According to PET-MAD-S 1.6 (machine-learned potential), rhombohedral MoCu5 [R-3c, rhombohedral] (-1.5% biaxial strain in the (0001) plane) has a strain-induced change in total energy of 6.431 meV per atom and a half-trace of the in-plane stress tensor (compression negative) of -5.747 GPa.
According to rev-vdW-DF2, rhombohedral GST124 [R3m, rhombohedral] (+1.5% uniaxial strain along [1-100]) has an a-axis length of 4.323 angstrom, a unit-cell parameter c of 40.99 angstrom, a crystallographic density Dx of 6.261 g/cm3, an average nearest-neighbour interatomic distance of 2.994 angstrom, a shortest Te nearest-neighbour distance of 2.853 angstrom and a longest Te bond length in the first coordination shell of 3.259 angstrom. Experiment gives unstrained GeSb2Te4 (stable, layered, R-3m) a density of 6.467 g/cm³ (calculated from lattice parameters).
At the rev-vdW-DF2 level, trigonal ordered Hf0.25Zr0.25Ti0.5Se2 [P3m1, trigonal] (+2% biaxial strain in the (0001) plane) shows a mean atomic volume of 24 Å3/atom.
According to CHGNet 0.3.0 (machine-learned potential), orthorhombic TaWO5 [Amm2, orthorhombic] has a bulk modulus B of 166 GPa.
At the DFT (LDA) level, monoclinic ordered Hf0.25Ti0.75O2 [P2/m, monoclinic] (-0.5% biaxial strain in the (100) plane) shows a longest O bond length in the first coordination shell of 2.066 angstrom and an out-of-plane strain ε⊥ for the (100) orientation of 0.656 %.
At the PET-OMat-S (machine-learned potential) level, Na2PbNP [P4/mmm] shows a softest optical mode frequency at q = 0 (negative if unstable) of -110.2 cm-1.
According to DFT-PBE, tetragonal ordered Hf0.5Zr0.5O2 [P-4m2, tetragonal] (-1.6% biaxial strain in the (110) plane) has a strain-induced change in total energy of 7.643 meV per atom and a half-trace of the in-plane stress tensor (compression negative) of -6.682 GPa.
At the DFT-PBEsol level, rhombohedral Cs4TiGeCl12 [R-3m, rhombohedral] shows an εs of 6.
According to DFT (r2SCAN), cubic Hf3ScN4 [Pm-3m, cubic] has a mean atomic volume of 11 Å3/atom.
At the PET-MAD-S 1.6 (machine-learned potential) level, diamond (carbon) (+3.6% biaxial strain in the (001) plane) shows a strain-induced change in total energy of 46.25 meV per atom and a half-trace of the in-plane stress tensor (compression negative) of 35.00 GPa.
According to DFT (LDA), BaAl2TiO6 [P4/mmm] (on the lattice of BaAl2HfO6) has a calculated bandgap of 0.4 eV.
At the DFT (LDA) level, a sheet of ordered In0.5Ga0.5S shows a CBM depth below vacuum of 4.4 eV.
According to DFT-PBEsol, orthorhombic HfSnO4 [Cmmm, orthorhombic] (+1.5% shear strain between [010] and [001]) (remark: without LO-TO splitting) has a highest-frequency Γ mode without LO–TO splitting of 762 cm-1.
According to DFT (r2SCAN), monoclinic TiTa2NbN4 [P2/m, monoclinic] has a shortest Ta nearest-neighbour distance of 2.155 angstrom and a longest Ta bond length in the first coordination shell of 2.216 angstrom.
At the DFT (LDA) level, orthorhombic ordered SrHf0.5Ti0.5O3 [Amm2, orthorhombic] shows an electron effective mass of 1.77 m_e.
At the DFT-PBE level, trigonal PbCdSe2 [P3m1, trigonal] shows a calculated direct band gap of 1.490 eV.
According to DFT (r2SCAN), YRe2SiC [Cmcm] (+1.5% uniaxial strain along [001]) has a longest Si bond length in the first coordination shell of 2.495 angstrom and an average Poisson strain of -0.504 %.
At the rVV10 level, tetragonal Au5HCl4 [I4/mmm, tetragonal] (at 3 GPa) (remark: doubtful: the gap is so narrow that the bands may be crossed or inverted) shows a calculated direct band gap of 0.105 eV.
According to AM05, tetragonal BaCuHfO4 [I4mm, tetragonal] has a density of states N(E) averaged over approximately EF ± 0.2 eV of 0.117 states/eV per atom.
At the DFT-PBE level, A15 Zr3Au shows an a-axis length of 5.523 angstrom, a crystallographic density Dx of 9.275 g/cm3, an average nearest-neighbour interatomic distance of 2.843 angstrom, a shortest Zr nearest-neighbour distance of 2.762 angstrom and a longest Zr bond length in the first coordination shell of 3.382 angstrom. When it is measured, a = 5.482 Å (A15).
According to DFT-PBE, 3R-ScCuO2 (+1.2% uniaxial strain along [0001]) has a calculated direct band gap of 2.208 eV. Experiment gives unstrained ScCuO2 (3-layer polytype, R-3m) an optical gap of 3.88 eV (powder, UV-vis absorption spectra).
At the DFT-PBE level, a sheet of tantalum diselenide (remark: without LO-TO splitting) shows a highest-frequency Γ mode without LO–TO splitting of 253 cm-1.
At the DFT (r2SCAN) level, hexagonal aluminum monoxycarbide [P-6m2, hexagonal] shows a calculated bandgap of 2.5 eV.
At the PET-OMat-S (machine-learned potential) level, IrCu2 [P-3m1] shows a softest optical mode frequency at q = 0 (negative if unstable) of 85.37 cm-1.
According to DFT-PBEsol, monoclinic K2As4S7 [C2/c, monoclinic] has an electron effective mass of 0.89 m_e.
According to GFN1-xTB (tight binding), orthorhombic NbSi4C5 [Imm2, orthorhombic] (at 4 GPa) has a density of states N(E) averaged over approximately EF ± 0.2 eV of 0.618 states/eV per atom.
According to DFT-PBE, HfTiSi2 [Pmn21] has a density of states N(E) averaged over approximately EF ± 0.2 eV of 0.279 states/eV per atom.
According to DFT (LDA), cubic CoCu [Fd-3m, cubic] has a density of states N(E) averaged over approximately EF ± 0.4 eV of 0.986 states/eV per atom, a spin polarisation of the electronic states near the Fermi level of -62.10 % and a highest spin magnetic moment among all atomic sites of 1.476 μ_B.
According to B3LYP, monoclinic LaCuS2 [P21/c, monoclinic] (at 8 GPa) has a calculated direct band gap of 2.525 eV.
According to HSE06@PBE, monoclinic MgSnZn2O4 [Cm, monoclinic] has a calculated direct band gap of 2.934 eV.
At the DFT-PBEsol level, tetragonal Li2VSe2 [P-4m2, tetragonal] (no spin) shows a mean atomic volume of 19 Å3/atom.
According to HSE06@PBE, Cd2ZnBr6 [P-3m1] has a calculated bandgap of 3.9 eV.